First-principles data

- Ba3MgVO6 in C2/c, #15: PBE+U a-axis length 9.371 Å, lattice constant b 10.27 Å, c lattice constant 7.158 Å, angle β between the conventional lattice vectors a and c 95.50 deg
- CdI2-type hafnium diselenide: GW (G₀W₀@PBE) calculated E_g 1.03 eV; vs lab value: band gap 1.13 eV (n-type)
- TaWN2 in Pmm2, #25, biaxially strained by +1.5% in the (001) plane, cell otherwise fixed: DFT (r2SCAN) average nearest-neighbor distance ⟨d_NN⟩ 2.219 Å, minimum first-shell distance around W 2.214 Å, distance from tungsten to the furthest atom in its first coordination sphere 2.244 Å
- SnO2 (tin dioxide) in Cc, #9: vdW-DF-cx average electron effective mass 0.45 m0; vs lab value: SnO2 (P42/mnm): electron mass 0.3 m_e (density-of-states)
- SrMn2O4 in C2/c, #15: MACE-MPA-0 (machine-learned potential) min. optical phonon freq. at Γ (imag. as negative) -71.45 cm⁻¹
- TiPtSi in Pnma, -0.8% biaxial strain in the (001) plane: PET-OMAD-S (machine-learned potential) V/N 14.4 Å^3/atom
- Mg3SiGe2N6 in C2/m: DFT (r2SCAN) density 5.043 g/cm^3, average nearest-neighbor distance ⟨d_NN⟩ 2.013 Å, a-axis length 5.054 Å, lattice constant b 8.753 Å, c lattice constant 5.199 Å, angle β between the conventional lattice vectors a and c 109.0 deg
- simple cubic antimony, at p = 6 GPa: PET-OMat-S (machine-learned potential) V/N 27.5 Å^3/atom; vs lab value: Sb (Pm-3m) at ambient pressure: volume 31.55 Å³/atom (diffraction)
- Ge2Y2Te5 in P-3m1, +1.5% biaxial strain in the (0001) plane, other dimensions held: DFT (LDA) strain-induced change in total energy 4.151 meV/atom, average in-plane normal stress (+ tensile, − compressive) 1.446 GPa
- Ta2NbVC3 in R3m: DFT (PBE) electronic DOS in a window of about ±0.2 eV centered on the Fermi energy 0.434 states/eV per atom
- B6N5P in Cm, #8: DFT (LDA) electronic DOS in a window of about ±0.4 eV centered on the Fermi energy 0.107 states/eV per atom
- LaHfNO2 in I2_12_12_1, #24: SCAN average electron effective mass 0.65 m0
- Hg3S2Se in P3m1, #156: PET-MAD-S 1.6+D3(BJ) (machine-learned potential) V/N 26.8 Å^3/atom
- CdMgSSe in Pmm2: DFT (PBEsol) reciprocal of the direction-averaged inverse hole effective mass 0.384 m0
- WVS3Se in P3m1: PBE+D3(BJ) a-axis length 3.177 Å, c lattice constant 12.10 Å, density 6.434 g/cm^3, average nearest-neighbor distance ⟨d_NN⟩ 2.393 Å, minimum first-shell distance around W 2.411 Å, distance from tungsten to the furthest atom in its first coordination sphere 2.413 Å
- ordered Sn0.75Ge0.25O in Cm, #8: HSE06@PBE calculated direct band gap 2.481 eV